Calculated properties

At the r2SCAN meta-GGA level, EuAu2 in Imma, #74 shows a mean atomic volume of 23.5 A^3/atom.
At the rev-vdW-DF2 level, NaSbS2 in Pc shows a mean atomic volume of 24.3 A^3/atom. As measured, NaSbS2 (P-1) has a volume of 23.95 Å³/atom (diffraction).
At the r2SCAN+rVV10 level, CsLiV2Cl6 in P-6m2 shows a mean atomic volume of 27.5 A^3/atom.
At the r2SCAN meta-GGA level, Ce3Si5 in P-62m, #189 shows a mean atomic volume of 22.1 A^3/atom.
According to r2SCAN meta-GGA, Li11Pd2Pt3 in Pm-3m has a mean atomic volume of 13.6 A^3/atom.
At the r2SCAN+U level, K2CrCl4F in P4/mmm, #123 shows a mean atomic volume of 25.3 A^3/atom.
At the DFT (PBE) level, EuPdIn in Pnma, #62 shows a mean atomic volume of 24.1 A^3/atom. Experimentally, it has a volume of 23.71 Å³/atom (diffraction).
At the r2SCAN meta-GGA level, Zr3Ti3RuZn2 in P-62m, #189 shows a mean atomic volume of 18.3 A^3/atom.
According to r2SCAN meta-GGA, LuAuCd in P-62m, #189 has a mean atomic volume of 21.6 A^3/atom.
At the r2SCAN meta-GGA level, La2Ir3Ge5 in Ibam, #72 shows a mean atomic volume of 18.9 A^3/atom.
According to r2SCAN meta-GGA, LiBa2AlSi2 in Imm2, #44 has a mean atomic volume of 28.4 A^3/atom.
According to r2SCAN+U, Na2Fe2MoO5 in P-1, #2 has a mean atomic volume of 11.0 A^3/atom.
According to r2SCAN meta-GGA, La7Ir3 in P63mc has a mean atomic volume of 29.6 A^3/atom.
According to r2SCAN+rVV10, TlCr5Te8 in C2/m, #12 has a mean atomic volume of 26.5 A^3/atom.
At the r2SCAN+rVV10 level, Cs4CoO2I2 in Immm, #71 shows a mean atomic volume of 39.7 A^3/atom.
According to r2SCAN meta-GGA, Rb2Sr4PbBi2 in I4/mmm, #139 has a mean atomic volume of 47.1 A^3/atom.